DFT results

rhombohedral Li₄SSe (space group R3̄m, #166)
functional: EV93
computed band gap: 3.68 eV

rhombohedral NaAlSe₂ (space group R3m, #160)
functional: LDA
hole mass (harmonic mean over directions): 0.539 m_e

cubic spinel germanium nitride
functional: r2SCAN
lattice constant a: 8.215 Å
density: 6.563 g/cm³
mean distance to the nearest neighbour: 1.921 Å
shortest distance from Ge to its first shell of neighbours: 1.894 Å
longest distance from Ge to its first shell of neighbours: 1.990 Å
experiment: a = 8.213 Å (powder, X-ray diffraction), density = 6.57 g/cm³ (γ, spinel)

tetragonal NbNi₆Sn (space group P4/mmm, #123)
functional: PET-OMat-S (machine-learned potential)
lowest optical phonon at the zone centre (negative if imaginary): 118.6 cm⁻¹

orthorhombic Mo₂WAl₉ (space group Fmmm, #69)
functional: rev-vdW-DF2
formation energy: -0.21 eV per atom

orthorhombic La₂Fe₃MoC₄ (space group C222, #21)
functional: r2SCAN
formation energy: -0.01 eV per atom

cubic MgTiIrGa (space group F4̄3m, #216)
functional: MACE-MPA-0 (machine-learned potential)
shear modulus (Hill average): 55.01 GPa
Young's modulus (Hill average): 149.2 GPa
elastic constant C11: 201.6 GPa
elastic constant C12: 159.0 GPa
elastic constant C44: 101.6 GPa
Poisson's ratio (Hill average): 0.356

scheelite-type lutetium orthovanadate (space group I4₁/a, #88)
functional: r2SCAN
volume: 11.4 Å³ per atom
experiment: LuVO4 (I41/amd): volume = 12.80 Å³/atom (298 K, diffraction)

cubic ZrPtIn (space group F4̄3m, #216)
functional: MS2
formation energy: -0.75 eV per atom

monoclinic Ta₅Si (space group P2/m, #10)
functional: r2SCAN
remark: doubtful
density of states within about 0.4 eV of the Fermi level: 0.726 states/eV per atom
highest zone-centre vibration of the computed cell: 317.0 cm⁻¹

tetragonal Mg₂PtCu (space group P4/mmm, #123)
functional: r2SCAN
computed band gap: 0.00 eV

monoclinic RbTlPdF₃Br (space group Pm, #6)
functional: AM05
energy of mixing from Rb2PdF3Br and Tl2PdF3Br in the Amm2 structure: -1.188 meV/atom

Gd3YO (space group Pm-3m), at 0.5 GPa
functional: r2SCAN
remark: without LO-TO splitting
highest zone-center phonon: 225 cm⁻¹

tetragonal SrSiP₂ (space group I4̄2d, #122)
functional: HSE06
formation energy: -0.76 eV per atom

tetragonal Hg₂GeSiBi₄ (space group I4̄, #82)
functional: SCAN+rVV10
remark: doubtful: it includes the strain energy of another functional's geometry
formation energy: 0.24 eV per atom

rhombohedral Ba₂Rh₂Si (space group R3̄m, #166)
functional: r2SCAN
density: 5.580 g/cm³
mean distance to the nearest neighbour: 2.768 Å
lattice constant a: 4.185 Å
lattice constant c: 29.93 Å
mean distance from the Si site to its 6 nearest neighbours: 2.491 Å

tetragonal Pb₃HgSe₄ (space group P4/mmm, #123)
functional: GFN1-xTB (tight binding)
bulk modulus: 87 GPa

orthorhombic TiNi₅ (space group Cmmm, #65), -3% [001] uniaxial strain
functional: HSE06
computed band gap: 0.00 eV

orthorhombic MoPt (space group Pmma, #51)
functional: PET-OMAD-S (machine-learned potential)
volume: 14.9 Å³ per atom

tetragonal Zr₂SiGeO₈ (space group I4̄m2, #119)
functional: r2SCAN
remark: without LO-TO splitting
highest zone-center phonon: 974 cm⁻¹

rhombohedral SnSi₃ (space group R3m, #160), (0001) plane strained biaxially by -0.8%
functional: PBEsol
volume: 23.0 Å³ per atom

tetragonal CsK₄CuO₂Se (space group P4/mmm, #123), uniaxial [001] strain of +1.5%, laterally clamped
functional: r2SCAN
mean distance to the nearest neighbour: 2.522 Å
shortest distance from Cs to its first shell of neighbours: 2.940 Å
longest distance from Cs to its first shell of neighbours: 2.940 Å

Ca4Sn2SeS7 (space group Pm)
functional: SevenNet-0 (machine-learned potential)
shear modulus (Hill average): 21.95 GPa
Young's modulus (Hill average): 56.72 GPa
highest zone-centre vibration of the computed cell: 269.9 cm⁻¹
energy of mixing from Ca2SnS4 and Ca2SnSe4 in the Pbam structure: -4.082 meV/atom
Poisson's ratio (Hill average): 0.292
longitudinal speed of sound in a polycrystal: 4.618 km/s

trigonal LaSc₂Al₃N₆ (space group P3m1, #156)
functional: LDA
volume: 10.3 Å³ per atom

tetragonal Ga₄As₂BiP (space group I4̄, #82)
functional: PBEsol
shear modulus (Hill average): 37.50 GPa
Young's modulus (Hill average): 93.82 GPa
highest zone-centre vibration of the computed cell: 324.6 cm⁻¹
energy of mixing from Ga2AsBi and Ga2AsP in the I-42d structure: 34.50 meV/atom
Poisson's ratio (Hill average): 0.251
longitudinal speed of sound in a polycrystal: 4.410 km/s

orthorhombic PbSi₄C (space group Imm2, #44), -3.6% [010] uniaxial strain
functional: HSE06
volume: 18.8 Å³ per atom

cubic NbCoSi (space group F4̄3m, #216)
functional: MS2
formation energy: -0.55 eV per atom

tetragonal Hf₃Te₂ (space group I4/mmm, #139)
functional: rev-vdW-DF2
density of states within about 0.2 eV of the Fermi level: 0.497 states/eV per atom

rhombohedral CdYAsSe (space group R3m, #160)
functional: r2SCAN
lowest optical phonon at the zone centre (negative if imaginary): 30.50 cm⁻¹
mean electronic relative permittivity: 6.560
long-wavelength refractive index (mean over directions): 2.561

Fe2Pd (space group Cmmm)
functional: HISS
remark: doubtful: the run may have ended in a false, metastable or unconverged electronic or spin state
lowest optical phonon at the zone centre (negative if imaginary): -427.9 cm⁻¹

tetragonal Fe₄CoGa (space group P4/mmm, #123)
functional: PBEsol
volume: 11.3 Å³ per atom

cotunnite hafnium oxide (space group Pnma, #62)
functional: PBEsol
remark: without LO-TO splitting
highest zone-center phonon: 690 cm⁻¹
experiment: HfO2 (P21/c): highest zone-centre phonon = 773 cm⁻¹ (Raman scattering)